SrBi3O6 (space group R-3) was studied in r2SCAN+rVV10, where its maximum atomic magnetic moment μ_max equals 0.25 μ_B, its saturation magnetic polarisation Js equals 0.07 T, its magnitude of the spin polarization at the Fermi level equals 63 % and its energy advantage of parallel spin alignment over the best alternative arrangement equals 4 meV per magnetic atom.
rhombohedral SrNi5P2 (space group R-3m) was studied in r²SCAN (remark: the magnetic order is undecided), where its maximum atomic magnetic moment μ_max equals 0.20 μ_B, its saturation magnetic polarisation Js equals 0.06 T, its magnitude of the spin polarization at the Fermi level equals 26 % and its energy advantage of parallel spin alignment over the best alternative arrangement equals 0.0 meV per magnetic atom.
Within r2SCAN+rVV10, tetragonal FeCo5Ga2 (space group P4/mmm) is found to have a maximum atomic magnetic moment μ_max of 3.04 μ_B, a saturation magnetic polarisation Js of 1.38 T, a magnitude of the spin polarization at the Fermi level of 5 % and an energy advantage of parallel spin alignment over the best alternative arrangement of 96 meV per magnetic atom.
In the lab, CuRh2O4 (I41/amd) shows an ordered moment of 0.56 μB (for Cu, reduced by quantum fluctuations, at 4 K, by neutron diffraction, on a powder). tetragonal spinel CuRh2O4 was studied in r²SCAN, where its maximum atomic magnetic moment μ_max equals 0.43 μ_B, its saturation magnetic polarisation Js equals 0.15 T, its magnitude of the spin polarization at the Fermi level equals 94 % and its energy advantage of parallel spin alignment over the best alternative arrangement equals 11 meV per magnetic atom.
Within r²SCAN, Ho4C2As (space group Cmcm) (remark: 4f moments left out; the magnetic order is undecided) is found to have a maximum atomic magnetic moment μ_max of 0.10 μ_B, a saturation magnetic polarisation Js of 0.08 T and a magnitude of the spin polarization at the Fermi level of 67 %.
Within r2SCAN+rVV10, monoclinic YNb2O6 (space group C2/m) is found to have a maximum atomic magnetic moment μ_max of 0.21 μ_B, a saturation magnetic polarisation Js of 0.00 T, a magnitude of the spin polarization at the Fermi level of 0.00 % and an energy advantage of parallel spin alignment over the best alternative arrangement of -5 meV per magnetic atom.
Within r²SCAN, V3O7 (space group I4/mmm) (remark: the magnetic order is undecided) is found to have a maximum atomic magnetic moment μ_max of 0.82 μ_B, a saturation magnetic polarisation Js of 0.10 T, a magnitude of the spin polarization at the Fermi level of 89 % and an energy advantage of parallel spin alignment over the best alternative arrangement of 1 meV per magnetic atom.
Within r²SCAN, tetragonal BaGdPd4Si4 (space group P4/mmm) is found to have a maximum atomic magnetic moment μ_max of 7.13 μ_B, a saturation magnetic polarisation Js of 0.00 T, a magnitude of the spin polarization at the Fermi level of 0.00 % and an energy advantage of parallel spin alignment over the best alternative arrangement of -7 meV per magnetic atom.
Within r²SCAN, orthorhombic ordered V5Ge1.5Si1.5 (space group Fmm2) (remark: the magnetic order is undecided) is found to have a maximum atomic magnetic moment μ_max of 0.68 μ_B, a saturation magnetic polarisation Js of 0.00 T, a magnitude of the spin polarization at the Fermi level of 0.00 % and an energy advantage of parallel spin alignment over the best alternative arrangement of -3 meV per magnetic atom.
orthorhombic Mn8Ge (space group Fmmm) was studied in r²SCAN (remark: the magnetic order is undecided), where its maximum atomic magnetic moment μ_max equals 3.80 μ_B, its saturation magnetic polarisation Js equals 0.00 T and its magnitude of the spin polarization at the Fermi level equals 0.00 %.
Within r2SCAN+U, Cu2FeO2(BO3) (space group P21/c) is found to have a maximum atomic magnetic moment μ_max of 4.00 μ_B, a saturation magnetic polarisation Js of 0.00 T and an energy advantage of parallel spin alignment over the best alternative arrangement of -40 meV per magnetic atom.
CuCrHfSe4 (space group Imma) was studied in r²SCAN, where its maximum atomic magnetic moment μ_max equals 2.95 μ_B, its saturation magnetic polarisation Js equals 0.00 T and its energy advantage of parallel spin alignment over the best alternative arrangement equals -10 meV per magnetic atom.
Within HSE06, cubic Cs2KMoCl6 (space group Fm-3m) is found to have a maximum atomic magnetic moment μ_max of 2.08 μ_B, a saturation magnetic polarisation Js of 0.00 T and an energy advantage of parallel spin alignment over the best alternative arrangement of -2 meV per magnetic atom.
Within r2SCAN+U, monoclinic ZnCoTe3O8 (space group C2) is found to have a maximum atomic magnetic moment μ_max of 2.58 μ_B, a saturation magnetic polarisation Js of 0.00 T and an energy advantage of parallel spin alignment over the best alternative arrangement of -12 meV per magnetic atom.
When Cr2WO6 (P42/mnm) is measured, the ordered moment is 2.1 μB (tetragonal, for Cr, neutron diffraction). Within r2SCANh, inverse trirutile Cr2WO6 (space group P42/mnm) is found to have a maximum atomic magnetic moment μ_max of 2.40 μ_B, a saturation magnetic polarisation Js of 0.00 T and an energy advantage of parallel spin alignment over the best alternative arrangement of -15 meV per magnetic atom.
When BiNiO3 (P-1) is measured, the ordered moment is 1.76 μB (for Ni, 5 K, neutron powder diffraction). Within r²SCAN, monoclinic bismuth nickelate (BiNiO3) (space group P21/c) (remark: the magnetic order is undecided) is found to have a maximum atomic magnetic moment μ_max of 1.39 μ_B, a saturation magnetic polarisation Js of 0.21 T, a magnitude of the spin polarization at the Fermi level of 22 % and an energy advantage of parallel spin alignment over the best alternative arrangement of 2 meV per magnetic atom.
Within r²SCAN, monoclinic LiFeSi (space group P21/m) is found to have a maximum atomic magnetic moment μ_max of 2.26 μ_B, a saturation magnetic polarisation Js of 0.00 T and a magnitude of the spin polarization at the Fermi level of 0.00 %.
monoclinic Ni2GaS3 (space group Cc) was studied in r²SCAN, where its maximum atomic magnetic moment μ_max equals 1.03 μ_B, its saturation magnetic polarisation Js equals 0.00 T, its magnitude of the spin polarization at the Fermi level equals 0.00 % and its energy advantage of parallel spin alignment over the best alternative arrangement equals -5 meV per magnetic atom.
monoclinic Co5Ga (space group C2/m) was studied in r²SCAN, where its maximum atomic magnetic moment μ_max equals 1.86 μ_B, its saturation magnetic polarisation Js equals 1.46 T, its magnitude of the spin polarization at the Fermi level equals 58 % and its energy advantage of parallel spin alignment over the best alternative arrangement equals 61 meV per magnetic atom.
Within r²SCAN, orthorhombic Ba3InO (space group Imma) is found to have a maximum atomic magnetic moment μ_max of 0.25 μ_B, a saturation magnetic polarisation Js of 0.05 T, a magnitude of the spin polarization at the Fermi level of 40 % and an energy advantage of parallel spin alignment over the best alternative arrangement of 17 meV per magnetic atom.
Within r2SCAN+U, orthorhombic CaV4O10 (space group Pmm2) is found to have a maximum atomic magnetic moment μ_max of 0.69 μ_B, a saturation magnetic polarisation Js of 0.00 T and an energy advantage of parallel spin alignment over the best alternative arrangement of -23 meV per magnetic atom.
monoclinic Na3HgF7 (space group Cm) was studied in r²SCAN (remark: the magnetic order is undecided), where its maximum atomic magnetic moment μ_max equals 0.52 μ_B, its saturation magnetic polarisation Js equals 0.15 T and its energy advantage of parallel spin alignment over the best alternative arrangement equals 2 meV per magnetic atom.
cubic UIr3 (space group Pm-3m) was studied in r²SCAN (remark: the magnetic order is undecided), where its maximum atomic magnetic moment μ_max equals 0.79 μ_B, its saturation magnetic polarisation Js equals 0.09 T, its magnitude of the spin polarization at the Fermi level equals 45 % and its energy advantage of parallel spin alignment over the best alternative arrangement equals 2 meV per magnetic atom.
Within r²SCAN, monoclinic Mg2Ru3O8 (space group C2/m) (remark: the magnetic order is undecided) is found to have a maximum atomic magnetic moment μ_max of 1.24 μ_B and a saturation magnetic polarisation Js of 0.49 T.
cubic Ti4N3 (space group Pm-3m) was studied in r²SCAN, where its maximum atomic magnetic moment μ_max equals 0.24 μ_B, its saturation magnetic polarisation Js equals 0.19 T, its magnitude of the spin polarization at the Fermi level equals 19 % and its energy advantage of parallel spin alignment over the best alternative arrangement equals 6 meV per magnetic atom.
Within r²SCAN, monoclinic AgCuNiSnO4 (space group P2/m) is found to have a maximum atomic magnetic moment μ_max of 1.63 μ_B, a saturation magnetic polarisation Js of 0.00 T and an energy advantage of parallel spin alignment over the best alternative arrangement of -7 meV per magnetic atom.
Within r²SCAN, cubic LaCu3Ru4O12 (space group Im-3) is found to have a maximum atomic magnetic moment μ_max of 0.83 μ_B, a saturation magnetic polarisation Js of 0.22 T and a magnitude of the spin polarization at the Fermi level of 100 %.
When Cr2O3 (R-3c) is measured, the ordered moment is 2.76 μB (corundum, for Cr, extrapolated to 0 K). Within r2SCAN+U, alpha-chromium(III) oxide is found to have a maximum atomic magnetic moment μ_max of 2.40 μ_B, a saturation magnetic polarisation Js of 0.00 T and an energy advantage of parallel spin alignment over the best alternative arrangement of -46 meV per magnetic atom.
Within r²SCAN, monoclinic LiV2F7 (space group C2/c) (remark: the magnetic order is undecided) is found to have a maximum atomic magnetic moment μ_max of 1.50 μ_B, a saturation magnetic polarisation Js of 0.42 T and an energy advantage of parallel spin alignment over the best alternative arrangement of 0.0 meV per magnetic atom.
rhombohedral BiMg2FeO6 (space group R3) was studied in r2SCAN+U, where its maximum atomic magnetic moment μ_max equals 3.97 μ_B, its saturation magnetic polarisation Js equals 0.00 T and its energy advantage of parallel spin alignment over the best alternative arrangement equals -12 meV per magnetic atom.
tetragonal ordered ScIn0.75Al0.25 (space group P4/mmm) was studied in vdW-DF-cx (remark: the magnetic order is undecided), where its maximum atomic magnetic moment μ_max equals 0.30 μ_B, its saturation magnetic polarisation Js equals 0.00 T, its magnitude of the spin polarization at the Fermi level equals 0.00 % and its energy advantage of parallel spin alignment over the best alternative arrangement equals -3 meV per magnetic atom.
orthorhombic RbBaMnO4 (space group Pnma) was studied in r2SCAN+U (remark: the magnetic order is undecided), where its maximum atomic magnetic moment μ_max equals 1.53 μ_B, its saturation magnetic polarisation Js equals 0.19 T and its energy advantage of parallel spin alignment over the best alternative arrangement equals 0.0 meV per magnetic atom.